Simulation summary

[HSE06 with spin–orbit coupling] Ge3Te2Se in P-3m1, electron carriers: maximum S²σ/τ at room temperature = 99 ×10¹⁰ W/(m K² s)
[HSE06] Ce2H4Se in R-3m: calculated band-gap energy = 2.78 eV
[r2SCAN+rVV10] hexagonal Ho(10-10)/SiO2(101) [P43212] stack: interface dipole potential = -0.62 eV
[HSE06] Cu2CdSnTeSe3 in Cm, Sn-site Sb (Sb_Sn): (+/0) donor level above the valence band = 0.44 eV, donor ionization energy (+/0) = 0.16 eV
[r2SCAN+rVV10] elpasolite Cs2NaPuCl6: formation energy per atom = -2.42 eV per atom [observed: formation enthalpy -2292 kJ/mol (ideal cryolite (elpasolite), cubic, single crystal, 298 K, solution calorimetry with thermochemical cycle)]
[r2SCAN+rVV10] LaIrIn2Bi in P4/mmm: size of the Ir NMR quadrupolar coupling CQ = 1201 MHz, highest NQR transition frequency for Ir = 601 MHz
[r2SCAN] HfIr2Si2 in I4/mmm: size of the Ir NMR quadrupolar coupling CQ = 99.3 MHz, highest NQR transition frequency for Ir = 49.7 MHz
[r2SCAN] EuAuP in P63/mmc, 197Au Mössbauer parameters: quadrupolar splitting for Au = 4.77 mm/s, Vzz(Au) = 45.0 ×10²¹ V/m², gold electric field gradient (EFG) asymmetry parameter = 0.00
[r2SCAN] Nd3MnAlS7 in P63: MFA critical temperature neglecting the 4f magnetic moments = 344 K, Weiss constant θ without 4f-electron moments = -354 K, magnon bandwidth = 36 meV, spin-wave velocity vsw (maximum) = 17 km/s
[r2SCAN] LiLa2IrO6 in P21/c: Vzz(Ir) = 23.1 ×10²¹ V/m², iridium electric field gradient (EFG) asymmetry parameter = 0.22, size of the Ir NMR quadrupolar coupling CQ = 455 MHz, highest NQR transition frequency for Ir = 229 MHz
[r2SCAN] Ni5Ir4Ga4 in I4/m: Vzz(Ir) = 4.81 ×10²¹ V/m², iridium electric field gradient (EFG) asymmetry parameter = 0.39, size of the Ir NMR quadrupolar coupling CQ = 94.9 MHz, highest NQR transition frequency for Ir = 48.7 MHz
[r2SCAN with spin–orbit coupling] VCoNi2 in I-4m2: magnetocrystalline anisotropy constant = 0.20 MJ/m³, magnetic anisotropy energy (MAE) = 0.028 meV per magnetic atom
[r2SCAN] Ti4MoCo3 in P4/mmm: elastic constant C44 = 66.1 GPa
[r2SCAN+rVV10] C4H4Li2O6 in C2221: one-dimensional r.m.s. amplitude of vibration of lithium atoms at 298 K = 0.136 Å, one-dimensional r.m.s. amplitude of vibration of hydrogen atoms at 298 K = 0.171 Å, one-dimensional r.m.s. amplitude of vibration of carbon atoms at 298 K = 0.112 Å, one-dimensional r.m.s. amplitude of vibration of oxygen atoms at 298 K = 0.134 Å
[r2SCAN+rVV10] hexagonal AgCoO2(0001)/monoclinic ScAl3N4(010) [wurtzite (11-20)] stack: interface dipole potential = 1.89 eV
[r2SCAN with spin–orbit coupling] La12Co6Te in Im-3: magnetocrystalline anisotropy constant = 0.085 MJ/m³, magnetic anisotropy energy (MAE) = 0.048 meV per magnetic atom
[HSE06] GaAl2N3 in Cc, N-site C (C_N), site 4a at 0.37 0.41 0.12: (3+/+) transition level above the valence band = 0.23 eV
[r2SCAN+rVV10 with HSE06 band edges] AgIn5Se8 in P-42m, interstitial In (In_i), in the growth that favours it most (remark: further charges may be stable): formation energy with the Fermi level at midgap = -0.06 eV
[r2SCAN with spin–orbit coupling] YWC2 in Pnma (remark: The undoped crystal's own electrons and holes change the coefficient by 10 μV/K or more up to 10²¹ per cm³ at 300 K, up to 10²¹ at 600 K and up to 10²¹ at 900 K, and the second set's often at heavier doping and lower temperature too. Those values, of which some even have their sign reversed, hang on the overlap, and on giving electrons and holes the same relaxation time. r2SCAN can close a real gap. HSE06 gives these bands no gap): S (undoped, τ ∝ 1/DOS, 600 K) = 15 μV K⁻¹, S (undoped, τ ∝ 1/DOS, 900 K) = 12 μV K⁻¹
[r2SCAN] AgTeSeO6 in C2/c: plasma frequency ωp = 0.62 eV, √⟨v_F²⟩ = 1.31 ×10⁵ m/s, resistivity–mean free path product (ρλ) = 180 ×10⁻¹⁶ Ω m², minimum plasma energy ħω_p = 0.39 eV, highest plasma frequency ωp in any direction = 0.75 eV, ρλ along the most favorable axis = 126 ×10⁻¹⁶ Ω m²
[r2SCAN+D4] LiI in Fm-3m (remark: without LO-TO splitting): highest-frequency Γ mode without LO–TO splitting = 134 cm-1 [observed: LiI (Fm-3m): highest zone-centre phonon 144 cm⁻¹ (film, far-infrared transmission)]
[r2SCAN] K3NaMg2Pb2 in Pm: N(EF) with SOC = 0.014 per eV per atom
[r2SCAN] AuZn3Ga in P21: Vzz(Au) = 11.2 ×10²¹ V/m², gold electric field gradient (EFG) asymmetry parameter = 0.69, size of the Au NMR quadrupolar coupling CQ = 148 MHz, highest NQR transition frequency for Au = 79.4 MHz
[r2SCAN] type-I clathrate Ba4Au3Si20: Vzz(Au) = -1.71 ×10²¹ V/m², gold electric field gradient (EFG) asymmetry parameter = 0.00, size of the Au NMR quadrupolar coupling CQ = 22.6 MHz, highest NQR transition frequency for Au = 11.3 MHz
[r2SCAN] Hf4CoGa in I422: mean local plus induced spin moment per Co atom = 0.53 μ_B
[HSE06 with spin–orbit coupling] Pb2(C2O4)Cl2 in C2/m, hole transport: maximum S²σ/τ at room temperature = 24 ×10¹⁰ W/(m K² s), maximum S²σ/τ at 600 K = 47 ×10¹⁰ W/(m K² s), maximum S²σ/τ at 900 K = 55 ×10¹⁰ W/(m K² s)
[B3LYP] Nb in Im-3m: unit-cell parameter a = 3.332 Å [observed: a = 3.3 Å (bcc, 293 K)]
[r2SCAN+rVV10 with HSE06 band edges] I4/mcm TlInSe2(100) on P2/c YTaO4(010): conduction band step from YTaO4 to TlInSe2 = -1.63 eV
[r2SCAN with HSE06 band edges] RbZnBe3F9 in P-6c2, Zn-site Al (Al_Zn), in the growth that favours it most (remark: further charges may be stable): formation energy with the Fermi level at midgap = -0.69 eV
[r2SCAN with spin–orbit coupling] BaMgAsF in P4/nmm: undoped Seebeck coefficient at 900 K = -444 μV K⁻¹
[r2SCAN] SrIr3Sn2 in P6/mmm: size of the Ir NMR quadrupolar coupling CQ = 160 MHz, highest NQR transition frequency for Ir = 79.9 MHz
[r2SCAN] CaAuSi in Pnma, 197Au Mössbauer parameters: quadrupolar splitting for Au = 1.94 mm/s, Vzz(Au) = 18.1 ×10²¹ V/m², gold electric field gradient (EFG) asymmetry parameter = 0.22